DFT results

formula; space group; case; theory; remark; computed band gap [eV]; experimental value
Al8MoTi3; Amm2; -0.75% uniaxial strain parallel to [100]; TPSS; -; 0.0; -
AlInGa2O6; P-3m1; -; PBEsol+D3; -; 2.1; -
ordered Cd0.25Zn0.75O; Cm; (001) plane strained biaxially by +3.6%; PBE0@PBE; -; 2.5; Cd0.25Zn0.75O (alloy, P63mc): band gap 2.46 eV (film, near-band-edge luminescence)
ZrS3; P2_1/m; (001) plane strained biaxially by +2%; HSE06@PBE; -; 2.3; unstrained ZrS3 (P21/m): band gap 2.0 eV (roughly, at an unstated temperature)
TiZrBa2O6; P4/mmm; (001) plane strained biaxially by -1.2%; HSE06; -; 3.8; unstrained TiZrBa2O6 (alloy, Pm-3m): band gap 3.3 eV (diffuse reflectance)
SbFeO3; R3c; -; LDA; not the ground state; 0.0; -
Sm2O3; P-3m1; lattice fixed to that of Nd2O3; LDA; -; 0.0; unstrained Sm2O3 (cubic, Ia-3): band gap 5.0 eV
Ag2NiPd; Pmmm; AFM stacking of FM (001) layers; PBEsol; -; 0.0; -